Compound, Symmetry, Case, Functional, Result, lab value
HfWTe8, "P422, no. 89", -2.25% biaxial strain in the (001) plane, PBE, a 6.457 Å; length of lattice vector c 7.050 Å; mass density 7.814 g/cm^3; mean nearest-neighbour distance 2.860 Å; shortest bond length from W to its first coordination sphere 2.849 Å; maximum first-shell bond length around tungsten 2.849 Å, -
CoNi3Si8, Cmmm, -, PBEsol, a 7.576 Å; unit cell dimension b 10.67 Å; length of lattice vector c 3.795 Å; mass density 4.976 g/cm^3; mean nearest-neighbour distance 2.300 Å, -
LiHfZr2, "Pmm2, no. 25", at 6 GPa, PBEsol, a 2.965 Å; unit cell dimension b 4.918 Å; length of lattice vector c 5.324 Å; mass density 7.870 g/cm^3; mean nearest-neighbour distance 2.965 Å; shortest bond length from Hf to its first coordination sphere 2.965 Å, -
Si2GeSn, P3m1, -3% biaxial strain in the (0001) plane, PBE, a 3.990 Å; length of lattice vector c 6.871 Å; mass density 4.340 g/cm^3; mean nearest-neighbour distance 2.453 Å; shortest bond length from Ge to its first coordination sphere 2.426 Å; maximum first-shell bond length around germanium 2.437 Å, -
FeCrO4, -, "sheet, +1.5% uniaxial strain in its plane, at right angles to a shortest lattice vector", PBEsol, a 2.795 Å; unit cell dimension b 5.000 Å; mean nearest-neighbour distance 1.878 Å; thickness t measured between outermost atomic centres 1.895 Å; shortest bond length from Fe to its first coordination sphere 1.872 Å; maximum first-shell bond length around iron 1.910 Å, -
Sn2Ge3Si3, P3m1, -, PBEsol, a 4.085 Å; length of lattice vector c 13.48 Å; mass density 4.599 g/cm^3; mean nearest-neighbour distance 2.476 Å; shortest bond length from Si to its first coordination sphere 2.412 Å; maximum first-shell bond length around silicon 2.607 Å, -
Pd3Au3Sn2, "Pmm2, no. 25", at 12 GPa, r2SCAN, a 4.609 Å; unit cell dimension b 5.785 Å; length of lattice vector c 4.872 Å; mass density 14.67 g/cm^3; mean nearest-neighbour distance 2.785 Å; shortest bond length from Au to its first coordination sphere 2.766 Å, -
MgEu4Rh, "F-43m, no. 216", -, PBE+U, a 14.82 Å, -
W3Mo5, "C2, no. 5", +2.4% biaxial strain in the (001) plane, r2SCAN, a 5.603 Å; unit cell dimension b 18.30 Å; length of lattice vector c 2.698 Å; mass density 13.19 g/cm^3; mean nearest-neighbour distance 2.698 Å; shortest bond length from W to its first coordination sphere 2.698 Å, -
CoPb3Bi, "P42/mnm, no. 136", -, PBE, a 11.41 Å; length of lattice vector c 4.132 Å, -
Hf3Cr2In3, "P63/mcm, no. 193", -, PBE, a 8.281 Å; length of lattice vector c 5.393 Å, -
Cu2TlTe2, I4/mmm, -, PBE, a 4.031 Å; length of lattice vector c 15.69 Å; mass density 7.644 g/cm^3; mean nearest-neighbour distance 2.834 Å; shortest bond length from Te to its first coordination sphere 2.640 Å; maximum first-shell bond length around tellurium 2.640 Å, "c = 15.21 Å (single crystal, single-crystal X-ray diffraction)"
MgZrTa2O8, "Cm, no. 8", +3% biaxial strain in the (001) plane, PBE, a 16.39 Å; unit cell dimension b 3.851 Å; length of lattice vector c 5.166 Å; mass density 6.170 g/cm^3; mean nearest-neighbour distance 1.963 Å; shortest bond length from Mg to its first coordination sphere 2.069 Å, -
lead titanate, "Amm2, no. 38", +1.5% biaxial strain in the (001) plane, PBE, a 3.972 Å; unit cell dimension b 5.780 Å; length of lattice vector c 5.795 Å; mass density 7.566 g/cm^3; mean nearest-neighbour distance 1.988 Å; shortest bond length from Pb to its first coordination sphere 2.413 Å, unstrained PbTiO3 (P4mm): density = 7.94 g/cm³
In2GaAlS6, "P-6m2, no. 187", at 0.5 GPa, r2SCAN, a 3.946 Å; length of lattice vector c 15.41 Å; mass density 4.144 g/cm^3; mean nearest-neighbour distance 2.437 Å; shortest bond length from Al to its first coordination sphere 2.278 Å; maximum first-shell bond length around aluminum 2.455 Å, -
Cs2Sn4Cl5Br5, "Cm, no. 8", -, PBE, a 12.07 Å; unit cell dimension b 15.78 Å; length of lattice vector c 8.514 Å; mass density 3.804 g/cm^3; mean nearest-neighbour distance 2.830 Å; interaxial angle β in the conventional cell 134.8 degrees, -